Simulation summary

1. PtAgCu3 (R3m): SevenNet-0 (machine-learned potential) elastic tensor component C44 30.44 GPa, VRH Poisson's ratio 0.374, polycrystalline longitudinal sound velocity 4.100 km/s, S-wave velocity of the polycrystalline material 1.841 km/s, elastic Debye temperature θ_D 255.5 K
2. Al7P3SbAs3 (P1): DFT-PBE (remark: doubtful) electron effective mass m* 0.33 m_e
3. Hg2SSe (Cm), (010) surface, 10.6 Å film: PET-OMAD-S (machine-learned potential) surface energy per unit area 0.2 J/m^2
4. BaSrRuO4 (I4mm): DFT-PBEsol cell parameter a 3.888 Å, unit cell dimension c 13.05 Å, density ρ 6.565 g/cm^3, mean nearest-neighbor separation 2.153 Å, minimum atomic pair distance r_min 1.945 Å
5. PdAu2 (I4/mmm): DFT (r2SCAN) density of electronic states g(E) within roughly 0.2 eV on either side of the Fermi level 0.365 states/eV per atom, mean Fermi velocity ⟨v_F⟩ 8.432 10⁵ m/s
6. strontium disilicide (P4_332), neutral Si self-interstitial, 24-atom cell, Si-rich growth conditions: PET-MAD-S 1.6 (machine-learned potential) E_f 2.5 eV
7. YLuO3 (R3c): DFT (r2SCAN) (remark: doubtful: it includes the strain energy of another functional's geometry) heat of formation -4.0 eV per atom
8. B20-type manganese monogermanide(0 0 1) surface, 4.7 Å thick film: DFT-PBEsol (remark: doubtful) density of electronic states g(E) within roughly 0.2 eV on either side of the Fermi level 0.605 states/eV per atom
9. InAl2P2As (Imm2), (100) surface, 8.0 Å film: PET-OMat-S (machine-learned potential) surface energy per unit area 0.7 J/m^2
10. TaN (P-62m), (10-10) surface, 7.5 Å film: DFT-PBE density of electronic states g(E) within roughly 0.2 eV on either side of the Fermi level 0.375 states/eV per atom
11. ZrGa2 (Cmmm): MACE-MPA-0 (machine-learned potential) heat of formation -0.6 eV per atom
12. stannous oxide (Pmn2_1), atomically thin sheet, 4-layer-thick film: r²SCAN+rVV10 cleavage energy 0.4 J/m^2
13. vacancy-ordered double perovskite cesium hexabromoplatinate(1 1 0) surface, 3.9 Å thick film: DFT (r2SCAN) mean nearest-neighbor separation 2.742 Å, slab thickness between the outermost nuclei 3.564 Å, minimum atomic pair distance r_min 2.495 Å
14. VSiC2 (P3m1), In at the Si position (site 2 of 2), 1 out of 8: DFT (r2SCAN) (remark: doubtful: the average over energy may be far from the value at the Fermi level itself, and can even change the other way) density of electronic states g(E) within roughly 0.4 eV on either side of the Fermi level 0.368 states/eV per atom
15. tin(IV) selenide, atomically thin sheet: DFT-PBE ionization potential (IP) 6.0 eV
16. LiCuCl2(11-20) surface (P3m1), 7.8 Å thick film: DFT-PBE mean nearest-neighbor separation 2.283 Å, slab thickness between the outermost nuclei 6.240 Å, minimum atomic pair distance r_min 2.259 Å
17. W4Mo3(1 0 1) surface (I4/mmm), 9.3 Å thick film: DFT (LDA) (remark: doubtful: it includes the strain energy of another functional's geometry) surface energy per unit area 4.2 J/m^2
18. HfSSe (P3m1), atomically thin sheet, 2-layer-thick film: PBE+D3(BJ) conduction band minimum below the vacuum level 5.1 eV
19. Al5P3As2(11-20) surface (R3m), 7.9 Å thick film: DFT-PBE conduction band minimum below the vacuum level 4.3 eV
20. 2H-gallium(III) phosphide: SevenNet-l3i5 (machine-learned potential) atomic volume 21 Å³ per atom [experiment: GaP (F-43m): volume = 20.24 Å³/atom (diffraction)]
21. MgCuSn(1 1 0) surface (F-43m), 10.9 Å thick film: DFT (LDA) (remark: doubtful: it includes the strain energy of another functional's geometry) surface energy per unit area 1.0 J/m^2
22. SrCaMg4(10-10) surface (P6_3mc), 5.5 Å thick film: DFT-PBEsol density of electronic states g(E) within roughly 0.2 eV on either side of the Fermi level 0.823 states/eV per atom
23. In3Ga2P5 (I-4m2): DFT-PBE elastic tensor component C33 101.0 GPa, elastic tensor component C44 47.68 GPa
24. B20 manganese monosilicide(0 0 1) surface, 6.7 Å thick film: DFT (LDA) vacuum work function 4.4 eV